Computed values

According to r2SCAN with spin-orbit coupling, AgCuAl<sub>2</sub>Te<sub>4</sub> (P-4m2, tetragonal) has a r2SCAN spin splitting at the valence band maximum of 0.000 meV, a Rashba parameter at the VBM (r2SCAN) of 0.06 eV Å, a r²SCAN spin-splitting energy ΔE at the CBM of 2 meV, a Rashba coupling strength α<sub>R</sub> at the bottom of the conduction band in r2SCAN of 0.20 eV Å and a r²SCAN single-axis weight of the spin polarisation at the bottom of the conduction band of 50 %.
According to DD-r2SCANH with spin-orbit coupling, TaO<sub>2</sub>Cl (Cmcm, orthorhombic) has an energy by which the lowest direct gap exceeds the band gap with the DD-r2SCANH functional of 0.00 eV.
According to r²SCAN, CaMg<sub>2</sub>Pt (Cmcm, orthorhombic) has a mean atomic volume of 22.7 A^3/atom.
At the r²SCAN level, HfO2: monoclinic HfO2 with 1 Ag, 1 C, 1 O and 1 H added, in charge state +2, structure 830534 shows an energy referenced to the starting point of -7.22 eV.
At the r2SCAN+rVV10 level, Pt<sub>3</sub>AuBi<sub>8</sub> (R-3, rhombohedral) shows a net spin moment of 0.00 Bohr magnetons per atom.
At the r2SCAN+rVV10 level, the (10-11) surface of WTeO<sub>6</sub> (R-3, rhombohedral) shows an ionization energy (IE) calculated with a semilocal XC functional of 7.31 eV and an EA (semi-local DFT) of 4.82 eV.
According to r²SCAN, Ba5Ta2Sb2O15 (P-3m1) has an E<sub>f</sub> of -2.82 eV per atom.
According to VASP (PBE, initial state), HO–Si–S–Si–OH dimers at +0.5% strain has an O 1s CLS of 0.36 eV.
According to r²SCAN, TlSbF<sub>8</sub> (Cmmm, orthorhombic) has a separation ΔE between the top valence band and the next lower band at the hole band edge of 0.33 eV, a minimum CB to CB+1 separation ΔE<sub>min</sub> around the CBM of 3.01 eV and a minimum splitting between the top two valence bands near the VBM of 0.14 eV.
According to r²SCAN, sillimanite (Al<sub>2</sub>SiO<sub>5</sub>) (Pnma, orthorhombic) has a mean atomic volume of 10.4 A^3/atom. In experiments on Al2SiO5 (Pnma), the volume is 10.35 Å³/atom (diffraction).
According to HSE (33% exact exchange) defect energies in mass action, GaAs grown at 520 °C (anion share 0.5) with Zn at a doping level of 10^18 cm⁻³ (remark: in holes, at the solubility limit) has a log10 of the doping limit in cm⁻³ of 19.26.
At the r2SCAN+rVV10 level, Li2PbCl6 (C2/m) shows an E<sub>f</sub> of -1.42 eV per atom.
At the r²SCAN level, KLi<sub>5</sub>Nb<sub>6</sub>O<sub>12</sub> (P-3m1, trigonal) shows an elongation of the Wulff shape of 1.
According to r²SCAN, LiRhSe<sub>2</sub> (P-3m1, trigonal) has a mass density of 6.18 g/cm³, a formation energy ΔE<sub>cp</sub> relative to the most competing phases of -12 meV/atom and a cohesive energy of 3.88 eV per atom.
According to PBE, the (101) surface of ThNi<sub>2</sub>Si<sub>2</sub> (I4/mmm, tetragonal) (no spin) has a surface energy σ of 1.72 J m⁻².
According to r2SCAN+rVV10, Cs<sub>3</sub>Re<sub>3</sub>S<sub>4</sub>I<sub>4</sub> (Fm-3m, cubic) has an E<sub>f</sub> of -1.14 eV per atom.